Simulation summary

V2CO (R-3m), -1.5% biaxial strain in the (0001) plane; SevenNet-l3i5 (machine-learned potential); average volume per atom: 9.9 Å3/atom
cubic ZrCd3 (Pm-3m); LDA; average volume per atom: 19.6 Å3/atom; vs experiment: ZrCd3 (P4/mmm): volume 20.99 Å³/atom (diffraction)
SnGeO4 (P2/c), -2% biaxial strain in the (001) plane; GGA-PBE; average volume per atom: 10.6 Å3/atom
InGaS3 (R3c), -3% biaxial strain in the (0001) plane; GGA-PBEsol; average volume per atom: 19.1 Å3/atom
MgZr2N3Br (P4/mmm); BLYP; average volume per atom: 15.2 Å3/atom
rock-salt CaSe (Fm-3m); LDA; average volume per atom: 24.3 Å3/atom
trigonal CoCu2Ni (P3m1); GGA-PBEsol; average volume per atom: 10.9 Å3/atom
cubic Ta6GeSi (Pm-3), +1% biaxial strain in the (001) plane; GGA-PBEsol; average volume per atom: 16.8 Å3/atom
hexagonal LiScS2 (P-6m2); LDA; average volume per atom: 19.9 Å3/atom
GaAlPSb (P3m1); MACE-MPA-0 (machine-learned potential); average volume per atom: 25.0 Å3/atom
TaGe (F-43m); GGA-PBE; average volume per atom: 25.1 Å3/atom
rhombohedral InAlO3 (R3c); SevenNet-0+D3(BJ) (machine-learned potential); average volume per atom: 10.3 Å3/atom